[r2SCAN+D3(BJ)] triclinic Cd3Br4Cl2 (P-1), -3.6% biaxial strain in the (100) plane: total energy per atom referenced to zero strain = 16.60 meV/atom, average in-plane normal stress (+ tensile, − compressive) = -2.621 GPa
[PBEsol] orthorhombic Ni3PtGe4 (Cmmm): ρ_calc = 10.29 g cm⁻³, mean nearest-neighbour distance = 2.571 Å, length of lattice vector a = 5.885 Å, b = 11.84 Å, c-axis lattice parameter = 3.066 Å, ⟨dNN⟩ (Ge site, 14-fold coordination) = 2.763 Å
[PBE] cubic AlLu4LiSe8 (F-43m) (remark: doubtful: it includes the strain energy of another functional's geometry): formation energy = -1.59 eV atom⁻¹
[PBEsol] orthorhombic Cu3Co (Cmmm), +3% biaxial strain in the (001) plane, other dimensions held (remark: doubtful: the average over energy may be far from the value at the Fermi level itself, and can even change the other way): density of states within about 0.2 eV of the Fermi energy = 0.728 states/eV per atom, spin polarization ratio near the Fermi energy = -51.79 %
[PET-MAD-S 1.6 (machine-learned potential)] cubic titanium monosilicide (Pm-3m): volume = 14.6 Å³/atom
[PBEsol] monoclinic AlRbBr4 (P21/c): ρ_calc = 3.904 g cm⁻³, mean nearest-neighbour distance = 2.602 Å, length of lattice vector a = 7.984 Å, b = 6.897 Å, c-axis lattice parameter = 6.722 Å, interaxial angle β in the conventional cell = 96.77 deg
[PBEsol] orthorhombic GaLi2 (Cmcm), +1.5% biaxial strain in the (010) plane: density of states within about 0.2 eV of the Fermi energy = 0.245 states/eV per atom, total energy per atom referenced to zero strain = 1.220 meV/atom, average in-plane normal stress (+ tensile, − compressive) = 0.888 GPa
[CHGNet 0.3.0 (machine-learned potential)] MnP-type nickel monosilicide (Pnma), -0.8% biaxial strain in the (001) plane: volume = 12.1 Å³/atom; vs measured: unstrained NiSi (Pnma): volume = 12.09 Å³/atom (diffraction)
[r2SCAN] tetragonal CuZrSi2 (P4/nmm), -3% biaxial strain in the (001) plane: volume = 15.0 Å³/atom
[r2SCAN] TiMoCN (P3m1), +1% uniaxial strain along [1-100], other dimensions held: density of states within about 0.2 eV of the Fermi energy = 0.346 states/eV per atom
[LDA] trigonal Li13Ge5 (P-3m1): volume = 14.1 Å³/atom
[PBEsol] TaMoS2Se2, sheet: formation energy = -0.88 eV atom⁻¹
[r2SCAN] NaPb5 (P-421m): ρ_calc = 8.753 g cm⁻³, mean nearest-neighbour distance = 3.088 Å, length of lattice vector a = 6.623 Å, c-axis lattice parameter = 9.160 Å, average distance from the Pb site to the atoms in its nearest-neighbour shell = 3.241 Å
[PBE] tetragonal tungsten trioxide (P-421m), +2% biaxial strain in the (001) plane: length of lattice vector a = 7.799 Å, c-axis lattice parameter = 3.800 Å, ρ_calc = 6.662 g cm⁻³, mean nearest-neighbour distance = 1.817 Å, minimum distance from W to its nearest neighbors = 1.800 Å, maximum distance from W to its first-shell neighbors = 2.115 Å; vs measured: unstrained WO3 (α): density = 7.29 g/cm³ (theoretical (X-ray) density)
[PW91] tetragonal TaSbO5 (I4mm): formation energy = -1.80 eV atom⁻¹
[LDA] trigonal VTiS4 (P-3m1): net spin moment = 0.00 μ_B/atom
[PET-OMat-S (machine-learned potential)] tetragonal W2ZrN3 (I4/mmm) (remark: without LO-TO splitting): highest-frequency Γ mode without LO–TO splitting = 610 cm⁻¹
[PBE] RuIr (Pm-3m): ρ_calc = 16.60 g cm⁻³, mean nearest-neighbour distance = 2.671 Å, length of lattice vector a = 3.084 Å, minimum distance from Ru to any other atom = 2.671 Å
[PBE] monoclinic PbCdSi2O7 (C2): ρ_calc = 5.633 g cm⁻³, mean nearest-neighbour distance = 1.746 Å, length of lattice vector a = 6.939 Å, b = 8.885 Å, c-axis lattice parameter = 4.778 Å, interaxial angle β in the conventional cell = 102.5 deg
[PBEsol] CdSe2O5 (C2/c): length of lattice vector a = 8.098 Å, b = 11.35 Å, c-axis lattice parameter = 5.919 Å, ρ_calc = 4.849 g cm⁻³, mean nearest-neighbour distance = 1.781 Å, interaxial angle β in the conventional cell = 118.1 deg; vs measured: a = 8.024, b = 11.319, c = 6.02 Å (on the paper's own axes)
[PET-OMat-S (machine-learned potential)] orthorhombic Cu3Ni (Cmmm), -1.2% biaxial strain in the (100) plane: total energy per atom referenced to zero strain = 2.783 meV/atom, average in-plane normal stress (+ tensile, − compressive) = -3.260 GPa
[PBE] rhombohedral MgBaOS (R3m): formation energy = -2.01 eV atom⁻¹
[PBE0] Ba3HfSn2O9 (P4/mmm): calculated band-gap energy = 3.38 eV
[LDA] orthorhombic Bi2AlPbLi (Pmmm), +1.2% biaxial strain in the (001) plane: maximum distance from Pb to its first-shell neighbors = 3.473 Å, strain perpendicular to the (001) plane = -1.052 %